CS2 (carbon disulphide) (Pa-3, no. 205) by SCAN+rVV10 → hole mass (harmonic mean over directions) 1.555 m_e
PbHgSe2 (P3m1, no. 156) by PBEsol → hole mass (harmonic mean over directions) 0.578 m_e
Y2Zr2S7 (Fd-3m) by PBEsol (remark: doubtful) → hole mass (harmonic mean over directions) 0.263 m_e
C8H4As2 (P21/c, no. 14) by LDA → hole mass (harmonic mean over directions) 1.565 m_e
Li3SbSSe3 (R3m, no. 160) by LDA → hole mass (harmonic mean over directions) 1.343 m_e
Li2HgSnS2Se2 (Fmm2, no. 42) by LDA → hole mass (harmonic mean over directions) 0.379 m_e, shear modulus (Hill average) 14.12 GPa, Young's modulus (Hill average) 38.02 GPa, Poisson's ratio (Hill average) 0.346, longitudinal speed of sound in a polycrystal 3.474 km/s
In5AlP6 (Pm, no. 6) by GLLB-SC → hole mass (harmonic mean over directions) 0.230 m_e
PbBF5 (Pmn21, no. 31) by MGGAC (remark: doubtful) → hole mass (harmonic mean over directions) 2.352 m_e
C2N2O6S2 (C2/c, no. 15), P = 3 GPa by r2SCAN+D3(BJ)-ATM (remark: doubtful) → hole mass (harmonic mean over directions) 6.208 m_e
ordered Cd0.6Mg0.4Te (R3m, no. 160), +2.4% biaxial strain in (0001), no Poisson relaxation by r2SCAN → hole mass (harmonic mean over directions) 0.316 m_e, energy relative to the unstrained cell 10.35 meV/atom, mean in-plane stress, positive in tension 2.002 GPa
CuGa2PS2 (I-4m2, no. 119), under uniaxial strain of +3% in the [001] direction by TM → hole mass (harmonic mean over directions) 0.372 m_e, energy relative to the unstrained cell 3.201 meV/atom, uniaxial stress, positive in tension 1.853 GPa
Cd3Sn2Se3TeS (Cm, no. 8), at the lattice parameters of Cd3Zn2Se3TeS by BEEF-vdW → hole mass (harmonic mean over directions) 0.654 m_e
CsPbBr3 (P4/mbm) by PBEsol → hole mass (harmonic mean over directions) 0.199 m_e [measured: CsPbBr3 (Pnma): hole mass 0.24 m_e (single crystal, angle-resolved photoelectron spectroscopy)]
Al6Si5 (R-3c, no. 167), P = 10 GPa by PBEsol → hole mass (harmonic mean over directions) 0.337 m_e
HgAs2 (Pna21, no. 33), at the lattice parameters of ZnAs2 by r2SCAN → hole mass (harmonic mean over directions) 0.303 m_e
CaSnO3 (R-3), -1.5% biaxial strain in the (0001) plane by PBEsol (remark: doubtful) → hole mass (harmonic mean over directions) 2.427 m_e
Mg2NiO4 (Cmmm, no. 65) by LDA → hole mass (harmonic mean over directions) 3.292 m_e
Bi2Si3O9 (P63/m, no. 176), P = 6 GPa by PBEsol → hole mass (harmonic mean over directions) 1.343 m_e
CuC2N3 (copper(I) dicyanamide) (Cmcm, no. 63), under uniaxial strain of +2% in the [001] direction by HSE06+D3 (remark: doubtful) → hole mass (harmonic mean over directions) 1.090 m_e
In4Ga2Se5S (P3m1), -1.2% uniaxial strain along [1-100] by r2SCAN+D3(BJ) → hole mass (harmonic mean over directions) 0.275 m_e, energy relative to the unstrained cell 0.915 meV/atom, uniaxial stress, positive in tension -0.847 GPa
Rb2GeH5F (I4mm, no. 107) by LDA → hole mass (harmonic mean over directions) 0.920 m_e
KClF6 (R-3m, no. 166), (11-20)-plane biaxial strain: +0.8% by r2SCAN (remark: doubtful) → hole mass (harmonic mean over directions) 4.274 m_e
ZnSe (zinc(II) selenide) (P42/mnm, no. 136) by GLLB-SC → hole mass (harmonic mean over directions) 0.348 m_e [measured: ZnSe (zincblende, F-43m): hole mass 0.6 m_e (300 K)]
CsOsF6 (caesium hexafluoroosmate(V)) (R-3m, no. 166), ε = +1% along [1-100], all other strain components zero by r2SCAN (remark: doubtful: two programs disagree under PBEsol) → hole mass (harmonic mean over directions) 8.418 m_e